hybrid DFT (HSE06) run on tetragonal Ga2Se3 [I4_1md], +1.2% isotropic strain within the (001) plane finished: volume per atom = 29.0 Å³/atom [experimental value: unstrained Ga2Se3 (Cc): volume 24.56 Å³/atom (diffraction)]